DFT results

## La2ScZn in P4mm, neutral Zn vacancy, 32-atom cell, from the pure elements
MACE-MPA-0 (machine-learned potential) results
energy of formation: 1.3 eV

## tetragonal AgPd₅ in P4/mmm, #123, neutral vacant Pd site (VPd) (site 2 of 3), 54-atom supercell, Pd-rich conditions
HSE06 results
remark: doubtful: it includes the strain energy of another functional's geometry
energy of formation: 1.3 eV

## monoclinic AgBrCl in Cm, #8, 2D sheet, number of layers: 4
HSE06+D3(BJ) results
electronic density of states near the Fermi level (within about 0.2 eV): 0.594 states/eV per atom

## rhombohedral Ti₅Si in R32, #155
PBEsol results
electronic density of states near the Fermi level (within about 0.2 eV): 0.932 states/eV per atom

## ε-Al₈Fe₅
MS1 results
electronic density of states near the Fermi level (within about 0.4 eV): 0.355 states/eV per atom
near-E_F spin polarization: -35.65 %
maximum site-projected spin moment: 2.039 μB

## monoclinic ordered La₃As₁.₅Sb₀.₅Bi in C2/m, #12
PBEsol results
calculated band-gap energy: 0.0 eV

## tetragonal GaCuTa₄ in I422, #97, neutral Ta-on-Ga antisite (TaGa), 24 atoms/cell
PBEsol results
electronic density of states near the Fermi level (within about 0.4 eV): 0.777 states/eV per atom

## tetragonal lanthanum vanadate in I4₁/amd, #141, substitutional K on the La site (K_La), 1/6 substitution
r2SCAN0 results
calculated largest gap near E_F: 3.051 eV
calculated electronic gap between occupied and empty levels: 2.369 eV
observed: undoped LaVO4 (monoclinic monazite, P21/c): band gap = 3.5 eV (powder)

## monoclinic InSb₃STe₅ in Cm, #8, 2D sheet, 1 layer thick
r2SCAN+D3(BJ) results
calculated minimum direct band gap: 0.933 eV

## Ge3Si in P21/m, neutral Ge vacancy (site 1 of 3), under +2% of biaxial strain in the (001) plane ({10-10} on the underlying hexagonal axes), 32-atom cell
PBEsol results
remark: doubtful: the moment doesn't fit the electron count, so bands are partly filled on this k-mesh
total magnetization of the cell: 0.537 μB
maximum site-projected spin moment: 0.103 μB

## monoclinic Cr₂FeSe₄(110) surface in C2/m, #12, film thickness 10.2 Å
r2SCAN results
total magnetic moment per atom: 1.2 μB/atom

## cubic perovskite strontium metasilicate, substitutional Mn on the Si site (MnSi), 1/8 substitution
r2SCAN results
total magnetization of the cell: 3 μB
maximum site-projected spin moment: 2.510 μB

## trigonal Cu₇Co₇Ru₂ in P3m1, #156
HSE06 results
electronic density of states near the Fermi level (within about 0.4 eV): 0.340 states/eV per atom
near-E_F spin polarization: -12.55 %
maximum site-projected spin moment: 2.131 μB

## Pb4Se3Te in C2/m, neutral Te-on-Pb antisite (site 1 of 5), 32-atom cell
r2SCAN+rVV10 results
calculated electronic gap between occupied and empty levels: 0.025 eV

## tetragonal Al₃Ru₂ in I4/mmm, #139, substitutional Li on the Ru site (LiRu), 25% Li doping
vdW-DF3-opt1 results
electronic density of states near the Fermi level (within about 0.4 eV): 0.359 states/eV per atom

## monoclinic FeMnS₃ in P2₁/m, #11
HSEsol results
calculated band-gap energy: 0.0 eV

## SrMgAu5 in I-4m2, Pb substituting for Mg, 1 in 4
r2SCAN results
substitutional energy: 1.3 eV

## tetragonal ZnSr₂O₂I₂ in I4/mmm, #139
HSE06+D3 results
cell volume per atom: 24 Å³ per atom

## CaCoNiGe2 in I-4m2, Fe substituting for Co, 1 in 5
r2SCAN results
electronic density of states near the Fermi level (within about 0.4 eV): 0.521 states/eV per atom
near-E_F spin polarization: -2.42 %
total magnetization of the cell: 7.176 μB
maximum site-projected spin moment: 2.634 μB

## CdLi₂Sb, slab model of the (110) surface, ca. 7 Å thick, outermost cadmium exchanged for zinc
PBEsol results
work function: 3.9 eV

## Ga2Al3O8 in C2/m, N substituting for O (site 1 of 3), 1 in 16
HSE06 results
remark: doubtful: this method may have relaxed the cell to another structure than the given one
substitutional energy: 5.3 eV

## monoclinic Cd₅MgTe₆ in P2, #3, neutral native Mg interstitial (Mgᵢ), 24 atoms/cell
DSH results
calculated largest gap near E_F: 1.421 eV
maximum site-projected spin moment: 0.000 μB

## monoclinic Zn₃Sb₂O₆ in P2₁/c, #14
SevenNet-0+D3(BJ) (machine-learned potential) results
bulk elastic modulus: 26 GPa

## tetragonal GaAuNi₂ in P4/mmm, #123, neutral vacant Au site (VAu), 32-atom supercell, elemental reference states
WC results
remark: doubtful: it includes the strain energy of another functional's geometry
energy of formation: 1.7 eV